We ran GGA-PBEsol on ordered Mg0.75Hg0.25Se [Pmm2] (lattice parameters set to Cd3HgSe4 values) and found that its bulk modulus is 37 GPa. When Rh3HfB [Pm-3m] is calculated with vdW-DF2, the volume is 15.0 Å³/atom. When GeBi2S2Te2 [Pmm2] is calculated with LDA (remark: doubtful: it includes the strain energy of another functional's geometry), the energy of formation is -0.14 eV/atom. We ran optB88-vdW on ZnPt4Ta2Mg [R-3m] (lattice parameters set to MgHf2Pt4Zn values) (remark: doubtful: a control may not isolate what it is meant to, or may not be quite as described) and found that its density of states within about 0.2 eV of the Fermi level is 0.598 states/eV per atom. When C12H8N4O2 [C2/m] is calculated with r2SCAN+D3(BJ), the energy of formation is -0.05 eV/atom. When Ag3Co6Ru [P3m1] (+3.6% [1-100] uniaxial strain, lateral dimensions fixed) is calculated with HSE06, the net moment is 1.45 μB/atom. When C8H18N4O6 [P21/c] is calculated with r2SCAN+D3(BJ), the shortest distance from H to its first shell of neighbours is 1.016 Å and the longest distance from H to its first shell of neighbours is 1.093 Å. When hexagonal mercury(II) oxide (-1% uniaxial strain parallel to [11-20]) is calculated with rev-vdW-DF2, the volume is 16.6 Å³/atom. As measured, unstrained HgO (Imm2) has a volume of 16.13 Å³/atom (diffraction). When WNbTi2C3 [Cm] is calculated with MVS (remark: doubtful: the average over energy may be far from the value at the Fermi level itself, and can even change the other way), the density of states within about 0.2 eV of the Fermi level is 0.385 states/eV per atom. When Ni3Ta2 [P4/nmm] (under biaxial strain of -1% in the (001) plane) is calculated with r²SCAN, the strain normal to the (001) plane is 0.902 %. We ran HSE06 on In2F3 [C2/m] (under biaxial strain of +0.75% in the (001) plane) and found that its lattice constant a is 15.80 Å, its lattice constant b is 4.345 Å, its lattice constant c is 5.959 Å, its density is 5.051 g/cm³, its mean distance to the nearest neighbour is 2.224 Å and its shortest distance from F to its first shell of neighbours is 2.153 Å. When Zr2AuNiCu2In2 [P-4m2] is calculated with optPBE-vdW, the volume is 17.4 Å³/atom. We ran MS0 on Pd4AuY [F-43m] and found that its computed band gap is 0.00 eV. When PdY2Ge [P21/m] is calculated with MACE-MPA-0 (machine-learned potential), the volume is 23.0 Å³/atom. We ran EAM (force field) on Ni2PdPt2Co5 [P4/mmm] and found that its elastic constant C44 is 99.40 GPa, its Poisson's ratio (Hill average) is 0.355, its longitudinal speed of sound in a polycrystal is 4.673 km/s, its transverse speed of sound in a polycrystal is 2.216 km/s and its elastic Debye temperature is 322.6 K. We ran GGA-PBEsol on InMo2C [P63/mmc] and found that its computed band gap is 0.00 eV. When BiO2 (bismuth tetroxide) [I41/amd] is calculated with r²SCAN, the lattice constant a is 4.250 Å, the lattice constant c is 11.68 Å, the density is 7.590 g/cm³ and the mean distance to the nearest neighbour is 2.219 Å. When VNb15 [Cmmm] is calculated with SOGGA, the density of states within about 0.4 eV of the Fermi level is 1.440 states/eV per atom. We ran CHGNet 0.3.0 (machine-learned potential) on FeSc2CaO6 [R-3] and found that its volume is 12.7 Å³/atom. We ran GGA-PBEsol on bcc iron (parallel (FM) spin order) and found that its lattice constant a is 2.785 Å, its density is 8.590 g/cm³ and its mean distance to the nearest neighbour is 2.412 Å. In experiments on Fe (Im-3m), a = 2.87 Å (approximate). In experiments on Fe (α, Im-3m), the density is 7.87 g/cm³. When Fe2P2O7 (iron(II) pyrophosphate) [C2/m] (+0.5% uniaxial strain parallel to [010]) is calculated with LDA, the largest spin moment on one atom is 3.591 μB, the energy relative to the unstrained cell is 0.082 meV/atom and the uniaxial stress, positive in tension is 0.437 GPa. We ran PET-MAD-S 1.6 (machine-learned potential) on SnZnCu2S3Se [Cc] (under biaxial strain of +2% in the (001) plane) and found that its volume is 21.2 Å³/atom. We ran r²SCAN on Si7C [Pm] and found that its lattice constant a is 6.035 Å, its lattice constant b is 3.622 Å, its lattice constant c is 6.332 Å, its density is 2.503 g/cm³, its mean distance to the nearest neighbour is 2.136 Å and its β of the conventional cell is 90.40 °. We ran LDA on ordered ScTe0.5S0.5 [R3m] (+2% biaxial strain in (10-10), no Poisson relaxation) (remark: doubtful: the k-mesh, or the interpolation on it, may be too coarse) and found that its density of states within about 0.2 eV of the Fermi level is 0.268 states/eV per atom and its mean Fermi velocity is 2.594 10⁵ m/s.